compound  space group  system  experiment  method  result
Ir₂Ga₂Si  P3̄m1  (011̄1)-oriented surface  -  GGA-PBEsol  specific surface energy 1.27 J/m2
CuNi₃O₇  P1̄  -  -  r2SCAN meta-GGA  volume per atom 9.7 Å3/atom
ZnGe4P2  I41/amd  -  -  HSE06 hybrid DFT  computed bandgap 0.12 eV
LiSc5Zr3N9  Fmm2  -  -  r2SCAN meta-GGA  elastic shear modulus 161 GPa; modulus of elasticity 387 GPa
KInBr₂  P2₁/m  -  -  r2SCAN+rVV10  computed bandgap 1.15 eV
Al2TiO5  Cc  temperature: 300  Al2TiO5 (Cmcm): thermal conductivity = 2 W/(m K)  Boltzmann equation in the hybrid HSE06  mean phonon thermal conductivity at 300 K from Boltzmann transport with the HSE06 hybrid functional 11.10 W/m-K; HSE06 lattice thermal conductivity along the least conductive direction at 300 K 10.5 W/m-K; lattice thermal conductivity anisotropy ratio κ_max/κ_min at 300 K (BTE, HSE06) 1.10; phonon ⟨Γ/ω⟩ at 300 K (HSE06, BTE) 1.23 %; ratio of coherences' conductivity κC to total lattice thermal conductivity at 300 K (Boltzmann equation, HSE06) 5.78 %
Ca4IrIn  C2/c  -  -  r2SCAN meta-GGA  Ep,mid/Ep,max of the three principal plasma energies 0.89; planar-surface αs 42 %; visible light transmittance of a film 10 nm thick 42 %; −Re(ε)/Im(ε) at a wavelength of 633 nm 0.64; R at 633 nm 62 %; absolute reflectance anisotropy between polarizations at 633 nm 5 points
rock-salt ZrS  Fm3̄m  -  ZrS (P4/nmm): volume = 19.88 Å³/atom (diffraction)  r2SCAN meta-GGA  volume per atom 17.8 Å3/atom
ScCuAl₄  P4/mmm  -  -  r2SCAN meta-GGA  r2SCAN square-wire resistivity ρ (w = 8 nm, T = 300 K) 23.9 μΩ-cm
YI₂  I4/mmm  (107)-oriented surface  -  r2SCAN+rVV10  specific surface energy 0.22 J/m2
3R-CuFeO₂  -  -  saturation moment per atom = 1.25 μB (delafossite, rhombohedral, powder, in a saturating field, 8 K, pulsed-field magnetization)  r2SCAN+rVV10  magnetization M 0.00 μB/atom
(NH₄)₄NbW₄O₁₅  P4̄  -  -  r2SCAN, for the best-conducting or the mean polarisation  lowest plasmon energy for the most conductive or the average polarisation 1.99 eV
α-NaFeO2-type SrHfN2  R-3m  -  -  Meep, on r2SCAN with the gap of HSE06  wire-grid polarizer extinction ratio at 248 nm 23.3 dB; TM transmittance of the wire-grid polarizer at 248 nm 49 %
ThCu₂P₂  P3̄m1  (0001)-oriented surface  -  r2SCAN meta-GGA  ionization potential (IP) 4.52 eV
LiMgZnNb₄N₇  R3m  -  -  r2SCAN meta-GGA  volume per atom 10.5 Å3/atom
Mg₂C₃  Pnnm  -  density = 2.21 g/cm³ (X-ray density)  r2SCANh  computed Eg (direct) 3.57 eV; density ρ 2.25 g cm⁻³; signed distance to the hull of all other phases (positive above) 67 meV per atom